Q: What does HSE give for silver at the magnesium position (Ag_Mg) (10-fold site) in Al3BaMg9 (C2/m, monoclinic) (1 in 36) (remark: doubtful)?
A: The density of states within about 0.4 eV of the Fermi level is 0.359 states/eV per atom.

Q: What does optPBE-vdW give for Au2Pd5Zn2 (C2/m, monoclinic)?
A: The density of states within about 0.4 eV of the Fermi level is 0.510 states/eV per atom.

Task: estimate the HSE result for Sb2ScY (R-3m, rhombohedral).
Answer: density of states within about 0.4 eV of the Fermi level 0.114 states/eV per atom

Q: What does HSE06+D3(BJ) give for iodine at the selenium position (I_Se) (site 2 of 3) in SSe3TaW (P-3m1, trigonal) (1 in 18)?
A: The density of states within about 0.4 eV of the Fermi level is 0.267 states/eV per atom.

Q: What does rev-vdW-DF2 give for a neutral Se-on-S antisite in NbW3S2Se6 (Imm2) (24-atom cell)?
A: The density of states within about 0.4 eV of the Fermi level is 0.338 states/eV per atom.

Task: estimate the r2SCAN+SOC result for Mo10W (C2/m, monoclinic).
Answer: density of states within about 0.4 eV of the Fermi level 0.584 states/eV per atom

Q: What does r²SCAN give for bismuth at the phosphorus position (Bi_P) in Co2P2Y (P-3m1, trigonal) (1 in 12)?
A: The density of states within about 0.4 eV of the Fermi level is 0.652 states/eV per atom.

Task: estimate the HSE result for CGe3Si (Cm, monoclinic).
Answer: density of states within about 0.4 eV of the Fermi level 0.020 states/eV per atom

Q: What does r2SCAN+rVV10 give for Ruddlesden–Popper LaMn2O7Sr2?
A: The density of states within about 0.4 eV of the Fermi level is 0.082 states/eV per atom, the spin polarisation near the Fermi level is 98.47 % and the largest spin moment on one atom is 3.071 μB.
Experimentally, it has an ordered moment of 2.63 μB (bilayer Ruddlesden-Popper, tetragonal, type-A AFM, for Mn, 20 K, single crystal neutron diffraction).

Task: estimate the HSE result for zirconium at the hafnium position (Zr_Hf) (10-fold site) in Hf4Ni3P8 (P-4m2, tetragonal) (25% Zr).
Answer: density of states within about 0.4 eV of the Fermi level 0.243 states/eV per atom

Q: What does GGA-PBEsol give for a neutral interstitial hydrogen atom (H_i) in AuCu7Sn8 (P2/m, monoclinic) (32-atom cell)?
A: The density of states within about 0.4 eV of the Fermi level is 0.326 states/eV per atom.

Q: What does GGA-PBEsol give for zirconium at the hafnium position (Zr_Hf) in CoHfScZn (P4mm, tetragonal) (12.5% Zr) (remark: doubtful: the cells may be in different spin or electronic states, so their differences needn't come from the stated change)?
A: The density of states within about 0.4 eV of the Fermi level is 0.788 states/eV per atom.

Task: estimate the LAK result for Bi3Ga3Zr10 (P-62m, hexagonal).
Answer: density of states within about 0.4 eV of the Fermi level 0.559 states/eV per atom

Q: What does r2SCAN+rVV10 give for CoPd6Zn (P4/mmm, tetragonal)?
A: The density of states within about 0.4 eV of the Fermi level is 0.866 states/eV per atom, the spin polarisation near the Fermi level is -23.37 % and the largest spin moment on one atom is 2.299 μB.

Task: estimate the r2SCAN+SOC result for C5TiZr4 (C2/m, monoclinic).
Answer: density of states within about 0.4 eV of the Fermi level 0.143 states/eV per atom

Q: What does HSEsol give for V3Si (trivanadium silicide) (C2, monoclinic)?
A: The density of states within about 0.4 eV of the Fermi level is 0.497 states/eV per atom.